Sr5Te3SSe (Cm, #8) | PBEsol | average volume per atom 32.8 A^3/atom
RuSi2Al6 (P-62m, #189) | PET-OMat-S (machine-learned potential) | average volume per atom 16.0 A^3/atom
BaZrAs2O8 (P-3, #147) | HSE06 | average volume per atom 16.2 A^3/atom
WMoSn (I4/mmm, #139), at 3 GPa | r2SCAN | average volume per atom 18.4 A^3/atom
NbAu (P4/nmm) | PBEsol | average volume per atom 17.2 A^3/atom
KRhO2 (P-3m1, #164) | PBEsol | average volume per atom 12.7 A^3/atom
Ba2Ag5BiSe3S3 (Cm, #8) | PET-MAD-S 1.6+D3(BJ) (machine-learned potential) | average volume per atom 24.4 A^3/atom
Hg2SnSiP4 (I-4, #82) | r2SCAN | average volume per atom 23.2 A^3/atom
ScCu2GaO4 (P-3m1) | PET-OMat-S (machine-learned potential) | average volume per atom 12.3 A^3/atom
KClF6 (R-3, #148), +2.25% uniaxial strain along [11-20] | LDA | average volume per atom 12.8 A^3/atom
alpha-Cs3Sb2Cl9 (P-3m1, #164) | HSE06 | average volume per atom 35.2 A^3/atom [experimental value: Cs3Sb2Cl9 (P321): volume = 33.68 Å³/atom (diffraction)]
BaCaAg2As2 (P-3m1, #164), -2% biaxial strain in the (11-20) plane | BEEF-vdW | average volume per atom 25.3 A^3/atom
CdZn3Se3Te (Pmm2, #25) | HISS+SOC | average volume per atom 25.5 A^3/atom
BeCdO2 (P-4m2) | M06-SX | average volume per atom 10.7 A^3/atom
WMoS4 (P-6m2), +4.5% biaxial strain in the (0001) plane | vdW-DF3-opt2 | average volume per atom 19.1 A^3/atom
MgHg3O4 (P-4m2) | PBEsol | average volume per atom 16.0 A^3/atom
ZrTiAgCu (P4mm, #99) | PET-OMat-S (machine-learned potential) | average volume per atom 17.3 A^3/atom
L12 Fe3Pt, +3% biaxial strain in the (111) plane | MACE-MPA-0 (machine-learned potential) | average volume per atom 13.6 A^3/atom [experimental value: unstrained Fe3Pt (Pm-3m): volume = 12.97 Å³/atom (diffraction)]
LaYGaSn (Amm2, #38) | SCAN | average volume per atom 27.8 A^3/atom
PdNiP (P-62m, #189) | rVV10 | average volume per atom 13.1 A^3/atom
CaMo2O5 (P2_1/m, #11), +1.5% biaxial strain in the (100) plane | PBEsol (remark: doubtful: it relaxed to a cell whose proportions differ from the given one's by over 8%) | average volume per atom 12.9 A^3/atom
CaMgAsO4F (C2/c), at 12 GPa | rMS-RPBEl | average volume per atom 11.5 A^3/atom [experimental value: CaMgAsO4F (C2/c) at ambient pressure: volume = 12.11 Å³/atom (diffraction)]
Rb2SnZn2Te4 (C2/m, #12) | HSEsol | average volume per atom 33.2 A^3/atom
Mg3CdO4 (Cmmm, #65), at 15 GPa | BEEF-vdW | average volume per atom 9.9 A^3/atom